First-principles data

[r²SCAN] Al2LiPt [Fm-3m]: calculated band gap = 0.00 eV
[r2SCAN+rVV10] Mg2Te3Zn [Cc]: calculated band gap = 2.58 eV
[HSE06] CaO4Sr [C2/m]: calculated band gap = 4.89 eV
[HSE06] Sr2CuTeO6 [I4/mmm]: calculated band gap = 3.34 eV
[DD-RSH-CAM with spin-orbit coupling] HgRb4S3 [Cc]: calculated band gap = 3.99 eV
[r2SCAN+rVV10] Li2Ca2P6O18·8H2O [P-1]: calculated band gap = 6.09 eV
[r2SCAN+U] Cu2NiO5Si [C2/m]: calculated band gap = 1.15 eV
[HSE06] Br8Cl2Sr5 [P4/n]: calculated band gap = 5.70 eV
[HSE06] Cu2GaS3 [Cc]: calculated band gap = 0.00 eV
[HSE06] CuP2 [P21/c]: calculated band gap = 1.52 eV; vs lab value: band gap 1.51 eV (optical absorption edge at room temperature)
[G0W0 with spin-orbit coupling] Ba2ScSbO6 [Fm-3m]: calculated band gap = 6.07 eV; vs lab value: band gap 4.2 eV (powder, diffuse reflectance)
[r²SCAN] Fe3GaZr2 [P63/mmc]: calculated band gap = 0.00 eV
[HSE06] wurtzite-derived N4WZn3: calculated band gap = 3.85 eV; vs lab value: band gap 4.0 eV (powder, diffuse reflectance)
[an optimally tuned hybrid with spin-orbit coupling] BaO3Pt [P63mc]: calculated band gap = 3.89 eV
[HSE06] bcc F6Se [Im-3m]: calculated band gap = 6.93 eV
[r²SCAN] Sr4FeIrO8 [Cmmm]: calculated band gap = 0.00 eV
[r²SCAN] Ag2Se4ThTl2 [C2/m]: calculated band gap = 1.26 eV
[HSE06] BaCl6Rb2 [P-1]: calculated band gap = 3.90 eV
[HSE06] Br2ORb4 [I4/mmm]: calculated band gap = 1.71 eV
[evGW0] InSTe [P21/c]: calculated band gap = 0.78 eV
[HSE06] Al2CoF9 [P-3m1]: calculated band gap = 4.03 eV
[r²SCAN] GeLa4Ni3 [Amm2]: calculated band gap = 0.00 eV
[r²SCAN] B2MoTi [Amm2]: calculated band gap = 0.00 eV
[HSE06] Ga4Sb3P [P-43m]: calculated band gap = 0.57 eV